| compound | symmetry | system | method | remark | result | experimental value |
|---|---|---|---|---|---|---|
| Ge₃Sn₃N₈ | R3̄m | +2% isotropic strain within the (112̄0) plane | PBEsol | - | computed band-gap energy 0.26 eV | - |
| Ga3AlO6 | Cm | +3% uniaxial strain along [001] | PBE | - | computed min. direct gap 2.826 eV | Al0.5Ga1.5O3 (alloy, monoclinic beta, C2/m): band gap 5.15 eV (film, XPS energy loss onset) |
| LaRu₃GeSi | P6/mmm | - | PBE | doubtful: it includes the strain energy of another functional's geometry | energy difference ΔE with respect to the P6̄c2 ordered configuration -6.408 meV/atom | - |
| YSc₂N₃ | P3̄m1 | - | PW91 | doubtful | c44 133.5 GPa; Poisson's ratio (Voigt–Reuss–Hill average) 0.199; polycrystalline longitudinal sound velocity 8.623 km s⁻¹; polycrystalline transverse sound velocity 5.287 km s⁻¹; Debye temperature (elastic) 747.0 K | - |
| delta′-NbN | P63/mmc | - | PET-OMat-S (machine-learned potential) | - | enthalpy of formation -0.94 eV/atom | NbN (phase not stated): formation enthalpy -59 kcal/mol (298 K) |
| AlB₅N₆ | Amm2 | under 3 GPa | PBE+D3(BJ) | - | mean atomic volume 9.1 Å³/atom | - |
| TiMoCoAl | Pmmm | -3% isotropic strain within the (010) plane | r2SCAN+rVV10 | - | mean atomic volume 13.3 Å³/atom | - |
| NbReS₂Te₂ | Pm | - | r2SCAN+rVV10 | - | near-Fermi-level density of states (DOS, window half-width ≈ 0.4 eV) 0.420 states/eV per atom | - |
| ZrTaNb₄N₆ | C2/m | - | r2SCAN+rVV10 | - | near-Fermi-level density of states (DOS, window half-width ≈ 0.4 eV) 0.291 states/eV per atom | - |
| LiCo6P4 | P-6m2 | - | rSCAN | - | near-Fermi-level density of states (DOS, window half-width ≈ 0.4 eV) 0.549 states/eV per atom | - |
| TaNbN₂ | Imm2 | - | PBEsol | doubtful | static relative permittivity 25.2 | - |
| Ga₄AlP₅ | Cm | (001) plane strained biaxially by +2%, remaining dimensions unchanged | PBE | - | hole conductivity effective mass (directional harmonic mean) 0.214 m_e; strain energy E_s 8.962 meV/atom; average of the two in-plane principal stresses (tension taken as positive) 3.432 GPa | - |